Compound & Space group & System & lab value & Method & Remark & Result \\
\hline
CO2 & P42/mnm & - & - & SevenNet-l3i5 (machine-learned potential) & - & ΔH_f -0.07 eV atom⁻¹ \\
K1 La2 Mn1 O5 & Immm & spins up-up-down & - & SOGGA & - & net magnetization 0.16 μ_B/atom \\
In1 Ni1 Pd1 Sb1 & P4mm & - & - & SevenNet-0 (machine-learned potential) & - & elastic modulus C11 92.35 GPa; elastic modulus C12 98.31 GPa; elastic modulus C13 72.02 GPa; elastic modulus C33 143.4 GPa; elastic modulus C44 -50.94 GPa \\
O3 W1 & Pm-3m & - & O3 W1 (P21/c): volume 13.24 Å³/atom (diffraction) & DFT (PBEsol) & - & volume per atom 13.8 Å³/atom \\
N1 Si1 & Pnnm & - & - & evGW0@r²SCAN & - & calculated smallest valence-to-conduction band gap at the same k-point 3.964 eV \\
Al1 Ga2 In1 P4 & I-4 & - & - & DFT (PBEsol) & - & volume per atom 21.4 Å³/atom \\
Ca1 Co1 F5 & C2/m & -3% biaxial strain in the (001) plane & - & PBEsol+DMFT & - & maximum long-time d-shell magnetic moment in the paramagnetic phase 3.791 μB; largest instantaneous d-shell magnetic moment 3.815 μB \\
Ba1 K1 P1 & F-43m & -1.2% biaxial strain in the (110) plane & - & DFT (PBEsol) & doubtful & directional harmonic mean hole mass ⟨1/m_h*⟩⁻¹ 1.183 m₀ \\
Au1 Pd1 V1 & Pmmm & +2% uniaxial strain along [001] & - & DFT (PBEsol) & - & density of electronic states g(E) within roughly 0.2 eV on either side of the Fermi level 0.771 states/eV per atom; strain energy E_s 3.785 meV atom⁻¹; stress along the uniaxial loading direction (positive for tension) 4.019 GPa \\
Ca1 Cu6 Ga2 & P4/mmm & on the lattice of CaCu6Si2 & - & WC & - & calculated band-gap energy 0.00 eV \\
La5 Se4 Ti1 & I4/m & - & - & rMS-RPBEl & - & net magnetization 0.48 μ_B/atom \\
C10H10Cl4N2Pt & C2/m & at 1.5 GPa & - & r²SCAN+D3(BJ) & without LO-TO splitting & highest Γ-point phonon frequency 3259 cm⁻¹ \\
Cd1 Cu4 Ti1 & F-43m & - & - & r²SCAN-L & - & density of electronic states g(E) within roughly 0.2 eV on either side of the Fermi level 0.393 states/eV per atom \\
Al2 Mo2 Ti1 & P4/mbm & - & - & optB88-vdW & - & volume per atom 15.6 Å³/atom \\
C1 Ge3 Sn8 & P3m1 & +3% biaxial strain in the (0001) plane, other dimensions held & - & PET-OMat-S (machine-learned potential) & - & strain energy E_s 15.16 meV atom⁻¹; half-trace of the in-plane stress tensor (compression negative) 2.530 GPa \\
Hg2 S4 Se1 Zn3 & I-4m2 & - & - & r2SCAN meta-GGA & - & ΔH_f -0.62 eV atom⁻¹ \\
Ge1 Pb1 Pt10 & Pmmm & - & - & r2SCAN meta-GGA & - & elastic Debye temperature θ_D 193.8 K \\
B2 Ca1 Se6 Y1 & R-3 & - & - & OFR2 & - & calculated band-gap energy 0.00 eV \\
hexagonal C40 TiSi2 & - & +1% biaxial strain in the (10-10) plane & - & r²SCAN+D3(BJ) & - & density of electronic states g(E) within roughly 0.2 eV on either side of the Fermi level 0.368 states/eV per atom; strain energy E_s 3.524 meV atom⁻¹; half-trace of the in-plane stress tensor (compression negative) 4.115 GPa \\
Ru1 V7 & I4/mmm & - & - & r2SCAN meta-GGA & - & ΔH_f -0.20 eV atom⁻¹ \\
Cd2 Hf1 N4 Zr1 & P2/m & - & - & rev-vdW-DF2 & - & electron band mass 0.22 m₀ \\
Ag2 Gd2 In1 & P4/mbm & - & - & r2SCAN meta-GGA & - & softest optical mode frequency at q = 0 (negative if unstable) 51.78 cm⁻¹ \\
Mo1 Si1 Zr1 & Pnma & -0.75% biaxial strain in the (001) plane & - & PET-OMat-S (machine-learned potential) & - & volume per atom 16.8 Å³/atom \\
Bi1 In1 O3 & Pna2_1 & -0.8% uniaxial strain along [010] & - & r2SCAN meta-GGA & doubtful & electron band mass 0.89 m₀ \\
Al1 C2 Cr2 Ti1 & P6_3/mmc & at 5 GPa & - & DFT (PBEsol) & - & volume per atom 10.3 Å³/atom \\
Co1 La2 O4 & Cmce & no spin & - & HSE06 hybrid DFT & - & calculated band-gap energy 0.00 eV \\
Cr5 In1 V6 & Immm & on the lattice of V6Cr5Al & - & HISS & - & calculated band-gap energy 0.00 eV \\
Sc1 Te1 & P6_3/mmc & - & - & SCAN & - & calculated band-gap energy 0.00 eV \\
orthorhombic BaSi2 & - & - & BaSi2 (Pnma): smallest direct gap 1.39 eV (film, 500 nm, 295 K, direct absorption edge from photocurrent spectrum) & sX-LDA & - & calculated smallest valence-to-conduction band gap at the same k-point 1.131 eV \\
Pd1 Sr5 & P4/mmm & - & - & SevenNet-0 (machine-learned potential) & - & volume per atom 43.8 Å³/atom \\
PdNi6 & C2/m & - & - & PET-OMat-S (machine-learned potential) & - & softest optical mode frequency at q = 0 (negative if unstable) 113.0 cm⁻¹ \\
Ca4 S1 Sb2 & I-42d & -0.5% biaxial strain in the (001) plane & - & r2SCAN meta-GGA & - & calculated band-gap energy 1.44 eV \\